First-principles data

According to r2SCAN, Mn2PdRh (No. 225) has a cell volume per atom of 14 Å^3/atom.
According to r²SCAN+rVV10, Br3LiSn (No. 173) has a cell volume per atom of 29 Å^3/atom.
At the HSE06 level, N5P3 (No. 44) shows a cell volume per atom of 11 Å^3/atom. As measured, it has a volume of 9.25 Å³/atom (diffraction).
According to r2SCAN, CsGa2Ge3SiTe2 (Amm2) has a cell volume per atom of 28 Å^3/atom.
According to r2SCAN, Cd(SCN)2 (Pm) has a cell volume per atom of 20 Å^3/atom.
At the r²SCAN+rVV10 level, Bi2Br7Cs (No. 2) shows a cell volume per atom of 36 Å^3/atom.
According to r2SCAN, ScGeB (Cmcm) has a cell volume per atom of 14 Å^3/atom.
At the r2SCAN level, YCuSi2 (Cmcm) shows a cell volume per atom of 17 Å^3/atom.
At the r²SCAN+U level, CrF6Sr (No. 2) shows a cell volume per atom of 12 Å^3/atom. As measured, CrF6Sr (R-3m) has a volume of 12.52 Å³/atom (diffraction).
At the r2SCAN level, CeO4Se2Th2 (No. 139) shows a cell volume per atom of 17 Å^3/atom.
According to r2SCAN, CeHfO4 (No. 4) has a cell volume per atom of 12 Å^3/atom.
According to r2SCAN, CaGaMg2N3 (No. 186) has a cell volume per atom of 13 Å^3/atom.
According to r2SCAN, Ge3Th4 (No. 220) has a cell volume per atom of 27 Å^3/atom.
At the r²SCAN+rVV10 level, F6Li3Lu (No. 5) shows a cell volume per atom of 12 Å^3/atom.
According to r²SCAN+rVV10, PPbS4Tl (No. 62) has a cell volume per atom of 25 Å^3/atom. Experiment gives it a volume of 25.05 Å³/atom (293 K, diffraction).
According to r²SCAN+rVV10, CuHg2Se (No. 166) has a cell volume per atom of 25 Å^3/atom.
According to r2SCAN, AlF6In2Li (No. 225) has a cell volume per atom of 13 Å^3/atom.
At the PBEsol level, Sr2MgMoN4 (Pnma) shows a cell volume per atom of 15 Å^3/atom.
At the r2SCAN level, CaCl3Li (No. 15) shows a cell volume per atom of 25 Å^3/atom.
At the r2SCAN level, CdNaSb (No. 62) shows a cell volume per atom of 27 Å^3/atom.
According to optB86b-vdW, BiClS (No. 62) has a cell volume per atom of 27 Å^3/atom. In the lab, BiClS (Pnma) shows a volume of 25.33 Å³/atom (diffraction).
At the r2SCAN level, Au4Pb (No. 87) shows a cell volume per atom of 20 Å^3/atom.
At the r2SCAN level, B4MgOs (No. 55) shows a cell volume per atom of 9 Å^3/atom.
According to HSE06+D3, NH4GaHBr3 (P213) has a cell volume per atom of 20 Å^3/atom.
According to r²SCAN+rVV10, Cu3TaTe4 (P-43m) has a cell volume per atom of 26 Å^3/atom.
According to r²SCAN+rVV10, AuPRb2 (No. 63) has a cell volume per atom of 30 Å^3/atom.
According to r2SCAN, Cs2O3Te (No. 147) has a cell volume per atom of 27 Å^3/atom.
According to r2SCAN, B6ClK3O10 (No. 160) has a cell volume per atom of 13 Å^3/atom. Measurements on it find a volume of 12.99 Å³/atom (296 K, diffraction).
At the r2SCAN level, Cu2Zr2Te5 (P-3m1) (no spin) shows a cell volume per atom of 28 Å^3/atom.
According to r2SCAN, O21PaRb7Ta6 (No. 146) has a cell volume per atom of 14 Å^3/atom.
According to r2SCAN, ThAu2Al2 (P4/nmm) has a cell volume per atom of 20 Å^3/atom.
According to rev-vdW-DF2, LiMgN (F-43m) has a cell volume per atom of 10 Å^3/atom.